We ran MACE-MPA-0 (machine-learned potential) on IrPtCoAl3 (space group P4mm) (remark: doubtful: it relaxed to a cell whose proportions differ from the given one's by over 8%) and found that its V/N is 13 Å3/atom.
When LaScCO (space group #160) (lattice parameters set to LaLuCO values) is calculated with r2SCAN, the computed band gap is 0.2 eV.
We ran HSE03 on TiO2 (space group #154) and found that its computed band gap is 4.7 eV. As measured, TiO2 (phase not stated) has a band gap of 3.2 eV.
When MgAgP (space group #189) is calculated with PET-OMat-S (machine-learned potential), the V/N is 18 Å3/atom.
When Ba2ZrTiO6 (space group #225) is calculated with PBEsol (remark: doubtful), the directional harmonic mean hole mass ⟨1/mh*⟩⁻¹ is 1.189 m0.
We ran PBE on CoPdSi2 (space group #4) (under biaxial strain of +1% in the (001) plane, other dimensions fixed) and found that its nearest-neighbor distance averaged over all atoms is 2.407 Å, its shortest center-to-vertex distance in the Pd coordination polyhedron is 2.451 Å and its longest Pd–X distance (X = first-shell neighbor) is 2.901 Å.
We ran CHGNet 0.3.0+D3(BJ) (machine-learned potential) on tetragonal perovskite BaTiO3 (biaxial ε∥ = +1%, (001) plane) and found that its V/N is 13 Å3/atom. Experiment gives unstrained BaTiO3 (P4mm) a volume of 12.81 Å³/atom (298 K, diffraction).
We ran PBEsol on Li2MnMo3O8 (space group P63mc) and found that its maximum local spin moment is 4.417 Bohr magnetons.
When SiC (space group #156) is calculated with GFN1-xTB (tight binding) (remark: doubtful: it relaxed to a cell whose proportions differ from the given one's by over 8%), the V/N is 12 Å3/atom. As measured, SiC (24-layer polytype, R3m) has a volume of 10.37 Å³/atom (diffraction).
When WNb3S8 (space group P-6m2) (+1% biaxial strain in the (0001) plane) is calculated with LDA (VWN) (remark: doubtful), the DOS within ~0.4 eV of EF is 0.524 states/eV per atom.
When MgCo2O3 (space group #156) is calculated with MACE-MPA-0 (machine-learned potential), the elastic tensor component C44 is 47.88 GPa.
When wurtzite InSb (biaxial ε∥ = +2%, (10-10) plane) is calculated with PET-MAD-S 1.6 (machine-learned potential), the energy relative to the unstrained structure is 7.389 meV/atom and the ⟨σ∥⟩ (tension positive) is 1.627 GPa.
When LiMgAuSn (space group #216) is calculated with LDA (VWN), the DOS within ~0.2 eV of EF is 0.175 states/eV per atom and the average vF is 8.267 10⁵ m/s.
When BaCa2PAs (space group #99) (under biaxial strain of +1.6% in the (100) plane, other dimensions fixed) is calculated with HSE06@PBE, the computed lowest direct bandgap is 2.375 eV.
We ran PBE on tetragonal WSi2 (biaxial ε∥ = -2.4%, (001) plane) and found that its lowest optical phonon frequency at Γ (imaginary shown as negative) is 285.1 cm⁻¹.
We ran GLLB-SC on BaTiO2S (space group #123) and found that its electron effective mass is 0.53 m0.
We ran PBE on As2Sb2SeTe5 (space group #6) and found that its V/N is 31 Å3/atom.
We ran PET-OMAD-S (machine-learned potential) on Pb6SSe2Te3 (space group #5) and found that its V/N is 30 Å3/atom.
We ran PBEsol on TaRe2Mo2P5 (space group Amm2) (at 2.5 GPa) and found that its DOS within ~0.2 eV of EF is 0.506 states/eV per atom.
We ran r2SCAN on fluorite-type MgF2 (remark: doubtful: it includes the strain energy of another functional's geometry) and found that its heat of formation is -3.7 eV atom⁻¹. In experiments on MgF2 (P42/mnm), the formation enthalpy is -1123.4 kJ/mol (298 K).
We ran rev-vdW-DF2 on SnGeS2 (space group P4mm) and found that its V/N is 23 Å3/atom.
We ran WC on AgCu4NiSn2 (space group #160) (at 4 gigapascals) and found that its DOS within ~0.2 eV of EF is 0.303 states/eV per atom.
We ran r2SCAN on SrHfS3 (space group #99) and found that its electron effective mass is 0.27 m0.
When Be3ZnSe4 (space group R3m) (on the lattice of Be3ZnS4) is calculated with PBEsol0, the computed band gap is 3.0 eV.